Calculated properties

RbNiFeF6 (space group Imma); r²SCAN; largest site-resolved magnetic moment 3.99 Bohr magnetons; magnetic polarization J 0.26 T; magnetic energy difference ΔE = E_other − E_FM (lowest-energy other order) -60 meV per magnetic atom
KRu3O6 (space group P-1); r²SCAN; largest site-resolved magnetic moment 0.34 Bohr magnetons; magnetic polarization J 0.00 T
Sr2LaFe3O9 (space group P-3m1); r²SCAN+U (remark: the magnetic order is undecided); largest site-resolved magnetic moment 3.71 Bohr magnetons; magnetic polarization J 0.00 T [experimental value: Sr2LaFe3O9 (P-3c1): ordered moment = 3.28 μB (for Fe, 5 K, neutron powder diffraction)]
BaPbMnO4 (space group I4mm); r²SCAN; largest site-resolved magnetic moment 2.41 Bohr magnetons; magnetic polarization J 0.00 T; magnetic energy difference ΔE = E_other − E_FM (lowest-energy other order) -24 meV per magnetic atom
Li2MnCl4 (space group R3m); r²SCAN+U+rVV10; largest site-resolved magnetic moment 4.46 Bohr magnetons; magnetic polarization J 0.00 T; magnetic energy difference ΔE = E_other − E_FM (lowest-energy other order) -14 meV per magnetic atom
Gd3Au3Bi4 (space group I-43d); r²SCAN+rVV10; largest site-resolved magnetic moment 7.09 Bohr magnetons; magnetic polarization J 0.00 T; magnetic energy difference ΔE = E_other − E_FM (lowest-energy other order) -10 meV per magnetic atom
K3AgCoO4 (space group C2); r²SCAN; largest site-resolved magnetic moment 2.88 Bohr magnetons; magnetic polarization J 0.00 T; magnetic energy difference ΔE = E_other − E_FM (lowest-energy other order) -2 meV per magnetic atom
EuAs2O4 (space group C2/m); r²SCAN; largest site-resolved magnetic moment 6.64 Bohr magnetons; magnetic polarization J 0.00 T; magnetic energy difference ΔE = E_other − E_FM (lowest-energy other order) -1 meV per magnetic atom